Simulation summary

Compound & Symmetry & System & Functional & Remark & Result & experimental value \\
\hline
NaNiO2 & P2_1/c, monoclinic & [100], [010] shear strain component = +4.5% & vdW-DF-C09 & - & density of states N(E) averaged over approximately EF ± 0.2 eV 0.221 states/eV per atom; spin polarization near the Fermi level 92.25 %; highest spin magnetic moment among all atomic sites 0.712 Bohr magnetons & unstrained NaNiO2 (monoclinic Jahn-Teller distorted layered structure, C2/m): ordered moment 1 μB (powder, for Ni, neutron diffraction) \\
CuPd3 & I4/mmm, tetragonal & - & GGA-PBEsol & - & density of states N(E) averaged over approximately EF ± 0.2 eV 1.343 states/eV per atom; Fermi velocity averaged over the Fermi surface 2.450 10⁵ m/s & - \\
α-VIr & Cmmm & -0.5% uniaxial strain along [100] & PBEsol+SOC & doubtful: the average over energy may be far from the value at the Fermi level itself, and can even change the other way & density of states N(E) averaged over approximately EF ± 0.2 eV 0.678 states/eV per atom & - \\
Ga3B2As4Sb & Imm2, orthorhombic & - & r²SCAN & - & density of states N(E) averaged over approximately EF ± 0.2 eV 0.033 states/eV per atom & - \\